First-principles data

PET-OMat-S (machine-learned potential) run on SnSiS2Se2, 2D slab (remark: without LO-TO splitting) finished: highest Γ-point phonon frequency = 435 1/cm
PBEsol+U run on rhombohedral BiFeO3 (#161), +5.4% shear strain between [0001] and [11-20] finished: largest single-site spin moment (m_max) = 4.146 μ_B [measured: unstrained BiFeO3 (rhombohedrally distorted perovskite, R3c): ordered moment 4.11 μB (single crystal, for Fe)]
LDA run on tetrataenite (FeNi), at 8 GPa finished: DOS within ~0.2 eV of E_F = 0.666 states/eV per atom, ⟨v_F⟩ = 4.273 10⁵ m/s, spin polarization P close to the Fermi level = -16.52 %, largest single-site spin moment (m_max) = 2.402 μ_B [measured: Fe0.5Ni0.5 (alloy, Fm-3m) at ambient pressure: ordered moment 2.54 μB (single crystal, for Fe, 300 K, disordered, neutron scattering)]
PBEsol run on PbTi2SnO6 (#38), -1% uniaxial strain along [100] finished: volume per atom = 13.1 Å^3/atom
MEAM (force field) run on Ni3Fe4 (#139) finished: volume per atom = 11.6 Å^3/atom
HSE06 run on TlF (#63) (remark: doubtful: it includes the strain energy of another functional's geometry) finished: ΔE (vs. Pbcm phase) = 5.850 meV/atom
r²SCAN+rVV10 run on MgZrCoIn (#216) finished: formation enthalpy = -0.13 eV/atom
PET-MAD-S 1.6 (machine-learned potential) run on Zn3Mg3Se5Te (#12) finished: volume per atom = 20.8 Å^3/atom